Computed values

formula; symmetry; system; functional; remark; net magnetization [μB/atom]; experiment
VWS4; P-6m2; -; LDA (VWN); -; 0.0; -
FeNi; Pm-3m; -; DFT-PBE; -; 1.7; Fe0.5Ni0.5 (alloy, Fm-3m): saturation moment per atom 1.65 μB (magnetisation)
VSnSe4; P3m1; -; DFT (LDA); -; 0.2; -
HfTi2VS8; Pmmm; -2% biaxial strain in the (100) plane; DFT-PBE; -; 0.1; -
Bi2FeO6Sc; R3; [11-20]–[0001] shear strain: +4.5%; revPBE; not the ground state; 0.5; -
Fe2Pd3Pt3; P4mm; fixed Fe2Pt3Ni3 cell; DFT-PBEsol; -; 1.0; -
CrNi3Se4Tl2; P-4m2; uniaxial strain ε = +1% along [001]; DFT-PBE; -; 0.2; -
BaS3V; P63/mmc; -; optB88-vdW; -; 0.1; -
CeRuPO; P4/nmm; at 10 GPa; DFT-PBE; doubtful: the run may have ended in a false, metastable or unconverged electronic or spin state; 0.0; CeRuPO (tetragonal ZrCuSiAs type, P4/nmm) at ambient pressure: saturation moment per atom 0.1075 μB (single crystal, along c, 2 K, SQUID magnetization)
LiMg6MnO8; P4/mmm; -; PBE+U; -; 0.2; -
CoMg2; P-3m1; -; SCAN; -; 0.5; -
CoCu; P-6m2; -; DFT-PBEsol; -; 0.8; -
AlCo; P-6m2; -; DFT-PBEsol; -; 0.3; -
Ba2CuO6W; I4/m; -; DFT-PBE; doubtful: the run may have ended in a false, metastable or unconverged electronic or spin state; 0.0; -
τ-AlMn; P4/mmm; -; DFT-r2SCAN; -; 1.5; -
Cr3LiNaO7; Pm; -; PBE+U; -; 0.5; -
Mg3B2MnO8; Pmc21; -; PBE+U; -; 0.2; -
As2MnV; P-3m1; -; WC; -; 0.7; -
Ag2AlCo; P3m1; in the ferromagnetic phase; DFT-PBEsol; -; 0.3; -
CoNi; R-3m; -; DFT-r2SCAN; -; 1.3; Co0.5Ni0.5 (alloy, Fm-3m): saturation moment per atom 1.14 μB
CeRu2Si2; I4/mmm; -; PBE+SOC; -; 0.1; -
CoNi3W8; Pm-3m; -; AM05; -; 0.2; -
CoFe15; Pm-3m; -; DFT-PBEsol; -; 2.2; -
IrCo2; P-3m1; -1.2% uniaxial strain along [0001]; DFT (LDA); not the ground state; 0.9; -